First-principles data

ordered Zr0.2Ti0.8(001) (I4/m, tetragonal) (8.3 Å thick film) was studied in PET-MAD-S 1.6 (machine-learned potential), where its surface formation energy equals 1.70 J/m².
V_Zn^{×} in Fe2ZnAl (P4/mmm, tetragonal) (32-site supercell) was studied in r2SCAN+rVV10, where its electronic DOS in a window of about ±0.4 eV centered on the Fermi energy equals 0.536 states/eV per atom, its near-E_F spin polarization equals -42.33 % and its largest atomic spin magnetic moment equals 2.660 μ_B.
ordered Ba0.75Ca0.25RuO3 (Amm2, orthorhombic) was studied in r2SCAN meta-GGA, where its theoretical energy band gap equals 0.00 eV.
Within DFT (PBEsol), Pb4SnSTe4 (Cm, monoclinic) (remark: doubtful) is found to have an electron effective mass m* of 0.12 m0.
Within PBEsol+DMFT, V_Ni^{×} in C15 GdNi2 (24-site supercell) is found to have a largest local d moment surviving at long times in the paramagnet of 0.056 μ_B and a maximum instantaneous local moment of a d shell of 1.026 μ_B.
S_i^{×} in Cu5Si2S7 (C2, monoclinic) (28-site supercell) was studied in HSE06 hybrid DFT, where its electronic DOS in a window of about ±0.4 eV centered on the Fermi energy equals 0.300 states/eV per atom.
SrZrN2 (Imma, orthorhombic) was studied in optB86b-vdW (remark: doubtful: it includes the strain energy of another functional's geometry), where its formation enthalpy equals -1.33 eV per atom.
Within PET-MAD-S 1.6 (machine-learned potential), ZrTaC2(100) (P4/nmm, tetragonal) (6.4 Å thick film) is found to have a surface formation energy of 3.39 J/m².
Within BEEF-vdW, Pb_Ge in V6AlGe (Pm-3, cubic) (1/4 substitution) is found to have an electronic DOS in a window of about ±0.4 eV centered on the Fermi energy of 1.375 states/eV per atom, a near-E_F spin polarization of -0.15 %, a net magnetic moment of the simulation cell (spin only) of 0.127 μ_B and a largest atomic spin magnetic moment of 0.005 μ_B.
Within r2SCAN+rVV10, Mg_Ag (4-fold site) in Ag6GeSO8 (I41/amd, tetragonal) (1/12 substitution) is found to have a substitution energy E_sub of -3.86 eV.
V2O3 (C2/m, monoclinic) was studied in CHGNet 0.3.0 (machine-learned potential) (remark: doubtful: it relaxed to a cell whose proportions differ from the given one's by over 8%), where its V/N equals 11.0 A^3/atom. In experiments on V2O3 (R-3c), the volume is 9.88 Å³/atom (diffraction).
ordered HfS0.5Se1.25Te0.25 (Pm, monoclinic) was studied in HISS (remark: doubtful), where its theoretical maximum bandgap in the neighbourhood of the Fermi energy equals 0.719 eV and its theoretical highest occupied to lowest unoccupied eigenvalue gap equals 0.719 eV.
Cl substituting for S in Cu3VS3Se (R3m) (1 in 12) was studied in r2SCAN meta-GGA, where its net magnetic moment of the simulation cell (spin only) equals 1 μ_B and its largest atomic spin magnetic moment equals 0.996 μ_B.
Within PET-MAD-S 1.6+D3(BJ) (machine-learned potential), K2SBr5Cl (I4mm, tetragonal) is found to have a V/N of 28.7 A^3/atom.
Within DFT (PBEsol), Ti3Co3RuAl (C2221, orthorhombic) is found to have a net spin moment of 0.21 Bohr magnetons per atom.
Within HSE06 hybrid DFT, SnSi2N4 (Cc, monoclinic) is found to have a unit-cell edge length a of 6.644 Å, a lattice parameter b of 9.768 Å and a lattice parameter c of 5.812 Å.